Calculated properties

GGA-PBEsol run on MnZn in Pm-3m (remark: not the ground state) finished: density of states within about 0.2 eV of the Fermi level = 0.513 states/eV per atom, mean Fermi velocity = 3.075 10⁵ m/s, spin polarisation near the Fermi level = -49.80 %, largest spin moment on one atom = 2.783 μB [observed: Mn0.50Zn0.50 (alloy, β1, CsCl type, Pm-3m): ordered moment = 3.4 μB (for Mn, canted, total Mn moment, neutron diffraction)]
HSE06@PBE run on W4S5Se3 in P3m1, -3% biaxial strain in the (0001) plane finished: calculated smallest direct gap = 2.233 eV
WC run on BaSe3 in P-42_1m, +2.25% biaxial strain in the (001) plane finished: lowest optical phonon at the zone centre (negative if imaginary) = 52.36 cm⁻¹
MACE-MPA-0 (machine-learned potential) run on AgCuPtSn in F-43m (remark: without LO-TO splitting) finished: highest zone-center phonon = 150 cm-1
GGA-PBEsol run on NaCl-type BaTe finished: lattice constant a = 6.969 Å, density = 5.200 g/cm³, mean distance to the nearest neighbour = 3.484 Å, shortest distance from Te to its first shell of neighbours = 3.484 Å, longest distance from Te to its first shell of neighbours = 3.484 Å [observed: a = 6.99 Å (rock-salt, 298 K), density = 5.13 g/cm³ (298 K)]
DFT-LDA run on AlVSe4 in I-4, +2.4% biaxial strain in the (001) plane finished: calculated band gap = 0.20 eV
DFT-LDA run on Pt5ZnAs in P4/mmm (remark: doubtful: it includes the strain energy of another functional's geometry) finished: formation energy = -0.23 eV/atom
GGA-PBEsol run on ZrSi3O8 in Cmmm finished: density = 4.617 g/cm³, mean distance to the nearest neighbour = 1.819 Å, lattice constant a = 6.047 Å, lattice constant b = 6.305 Å, lattice constant c = 5.726 Å, mean distance from the Zr site to its 6 nearest neighbours = 2.032 Å
HSE run on TiHfO4 in Cmmm finished: calculated band gap = 3.55 eV [observed: TiHfO4 (orthorhombic, Pbcn): optical gap = 3.42 eV (film, as deposited, indirect allowed transition, XPS Hf:Ti 0.48:0.52, optical absorption)]
GGA-PBEsol run on ferroelectric LiNbO3 in R3c (remark: doubtful) finished: electron effective mass = 1.47 m_e
GGA-PBE run on VPtTe4 in P2/m, at 2 GPa finished: magnetic moment = 0.28 μB/atom
DFT-LDA run on TaAsCl in P-3m1 (remark: doubtful: it includes the strain energy of another functional's geometry) finished: formation energy = -0.58 eV/atom
PET-OMat-S (machine-learned potential) run on Pb5C3Ge2 in Imm2 finished: shear modulus (Hill average) = 25.70 GPa, Young's modulus (Hill average) = 66.48 GPa, Poisson's ratio (Hill average) = 0.293, longitudinal speed of sound in a polycrystal = 3.242 km/s, transverse speed of sound in a polycrystal = 1.752 km/s, elastic Debye temperature = 201.4 K
GGA-PBE run on CoPtGeSi in Pmn2_1 finished: volume = 14.4 Å³/atom
optB88-vdW run on GaAl2P3 in Cc (remark: doubtful: it includes the strain energy of another functional's geometry) finished: formation energy = -0.63 eV/atom
optB88-vdW run on CaTi4Se8 in R-3m (remark: doubtful) finished: density of states within about 0.4 eV of the Fermi level = 0.534 states/eV per atom
GGA-PBEsol run on TaFe2 in Fd-3m finished: density of states within about 0.2 eV of the Fermi level = 1.366 states/eV per atom, shear modulus (Hill average) = 110.4 GPa, Young's modulus (Hill average) = 279.6 GPa, elastic constant C11 = 319.2 GPa, elastic constant C12 = 139.9 GPa, elastic constant C44 = 126.9 GPa [observed: TaFe2 (P63/mmc): Young's modulus = 282 GPa (nanoindentation)]
GGA-PBE run on WCo7 in Pmm2, +1% biaxial strain in the (100) plane finished: magnetic moment = 1.11 μB/atom
GGA-PBE run on MgSb2O6 in P4_2/mnm, +3% biaxial strain in the (001) plane finished: strain normal to the (001) plane = -1.517 %
WC run on TiRu in P-6m2 finished: density of states within about 0.2 eV of the Fermi level = 0.974 states/eV per atom, mean Fermi velocity = 3.810 10⁵ m/s
GGA-PBEsol run on Si3C in R3m, -3% uniaxial strain along [0001] (remark: doubtful: the k-mesh, or the interpolation on it, may be too coarse) finished: volume = 14.3 Å³/atom
AM05 run on Si5C3 in Pm, +2% uniaxial strain along [100], other dimensions held finished: calculated band gap = 0.00 eV
PBE0@PBE run on 4H-SiC in P6_3mc, +2.4% biaxial strain in the (0001) plane finished: calculated smallest direct gap = 4.965 eV [observed: unstrained SiC (cubic, F-43m): smallest direct gap = 6.0 eV (300 K)]
WC run on ZrN in P6_3/mmc, -3% biaxial strain in the (0001) plane finished: density of states within about 0.2 eV of the Fermi level = 0.296 states/eV per atom, energy relative to the unstrained cell = 40.49 meV/atom, mean in-plane stress, positive in tension = -18.66 GPa
DFT-LDA run on HfTi3Si4 in Pm finished: lattice constant a = 6.514 Å, lattice constant b = 3.631 Å, lattice constant c = 10.00 Å, density = 6.100 g/cm³, mean distance to the nearest neighbour = 2.474 Å, β of the conventional cell = 90.06 °
SevenNet-l3i5 (machine-learned potential) run on SnFCl in P4/nmm finished: volume = 20.5 Å³/atom [observed: SnFCl (Pnma): volume = 22.59 Å³/atom (diffraction)]
GW (G₀W₀@PBE) run on HfSSe in P3m1, +3% shear strain between [1-100] and [11-20] finished: calculated smallest direct gap = 2.212 eV
PBE+D3(BJ) run on Hf2SSe3 in P-3m1, P-3m1 order with 25% unlike pairs finished: density = 7.366 g/cm³, mean distance to the nearest neighbour = 2.626 Å, lattice constant a = 3.688 Å, lattice constant c = 23.96 Å
GGA-PBE run on Fe3Pt6Ni2Ag in C2/m, +1.2% biaxial strain in the (010) plane finished: longest distance from Ni to its first shell of neighbours = 2.831 Å, strain normal to the (010) plane = -0.899 %
DFT-LDA run on BeGeSb2 in R3m finished: density of states within about 0.2 eV of the Fermi level = 0.131 states/eV per atom
PET-MAD-S 1.6+D3(BJ) (machine-learned potential) run on ZrTi3O8 in P-4m2, +1.2% biaxial strain in the (001) plane finished: energy relative to the unstrained cell = 2.995 meV/atom, mean in-plane stress, positive in tension = 3.335 GPa
HSE06@PBE run on In5GaP6 in P31m finished: calculated band gap = 1.24 eV